* colusite Cu$_{13}$Ge$_3$WS$_{16}$: r2SCAN meta-GGA rms displacement along one axis at 0 K (Cu) 0.051 Å, rms displacement along one axis at 0 K (Ge) 0.040 Å, rms displacement along one axis at 0 K (W) 0.029 Å, rms displacement along one axis at 0 K (S) 0.049 Å
* fischesserite Ag$_3$AuSe$_2$: r2SCAN meta-GGA band edge's slope at 300 K (conduction edge at a fixed lattice) -0.08 meV/K, band edge's zero point shift (conduction edge at a fixed lattice) -12 meV, band edge's shift at 300 K (conduction edge at a fixed lattice) -32 meV
* orthorhombic LaYGa$_2$O$_6$ (lanthanum yttrium gallium oxide) (space group Pmc2$_1$, No. 26), evaluated at temperature T = 300 K: r2SCAN meta-GGA lattice thermal conductivity 4.9 W/(m K), isotopically pure lattice thermal conductivity 4.9 W/(m K), lattice thermal conductivity in 100 nm grains 3.4 W/(m K), lattice thermal diffusivity 1.7 mm²/s, isochoric heat capacity 2.88 MJ/(m³ K), heat capacity weighted anharmonic linewidth percent of frequency 2.7
* alpha-cadmium sulfate (space group Pmn2$_1$, No. 31): r2SCAN meta-GGA volume 12.2 Å³/atom [experiment: volume 12.12 Å³/atom (diffraction)]
* monoclinic potassium hexachlorotellurate: r2SCAN+rVV10 mean phonon frequency (K) 97 cm-1, mean phonon frequency (Te) 141 cm-1, mean phonon frequency (Cl) 141 cm-1
* jadeite (NaAlSi$_2$O$_6$): r2SCAN meta-GGA mean on site force constant (Na) 70 N/m, mean on site force constant (Al) 293 N/m, mean on site force constant (Si) 760 N/m, mean on site force constant (O) 356 N/m
* AgRhGeS4 (space group Imma), holes: r2SCAN with spin–orbit coupling (remark: The undoped crystal's own electrons and holes change the coefficient by 10 μV/K or more up to 10¹⁹ per cm³ at 900 K, and the second set's often at heavier doping and lower temperature too. Those values hang on the gap, and on giving electrons and holes the same relaxation time. r2SCAN usually makes a gap too narrow. HSE06 gives these bands a gap of 1.52 eV) Seebeck coefficient at 900 K (doping 1e+18 per cm³) 239 μV/K, Seebeck coefficient at 900 K (doping 1e+19 per cm³) 564 μV/K, Seebeck coefficient at 900 K (doping 1e+20 per cm³) 379 μV/K, Seebeck coefficient at 900 K (doping 1e+21 per cm³) 198 μV/K
* tolbachite (copper(II) chloride) (space group C2/m, No. 12), evaluated at temperature T = 300 K: r2SCAN+rVV10 median speed (heat carriers along the best direction) 4.0 km/s, median lifetime (heat carriers along the best direction) 5.0 ps
* anti-Ruddlesden–Popper Ca4As2O (space group I4/mmm): r2SCAN meta-GGA strongest infrared line 429 cm-1, strongest infrared line's intensity 1373 km/mol, total infrared intensity 4053 km/mol, highest polar longitudinal frequency 471 cm-1
* monoclinic ZnAl$_2$SiO$_6$ (space group C2/c, No. 15), evaluated at temperature T = 300 K: r2SCAN meta-GGA median speed (heat carriers along the best direction) 2.7 km/s, median lifetime (heat carriers along the best direction) 7.1 ps
* hexagonal LaPt$_2$B (lanthanum platinum boride) (space group P6$_2$22, No. 180): HSE06 with spin–orbit coupling undoped carriers of each sign (300 K) 1.2e+21 per cm³, undoped carriers of each sign (600 K) 1.3e+21 per cm³, undoped carriers of each sign (900 K) 1.4e+21 per cm³
* monoclinic Cr$_3$MoSe$_8$ (chromium molybdenum selenide) (space group Pm, No. 6), evaluated at temperature T = 600 K: r2SCAN+rVV10 median speed (heat carriers along the best direction) 2.3 km/s, median lifetime (heat carriers along the best direction) 12 ps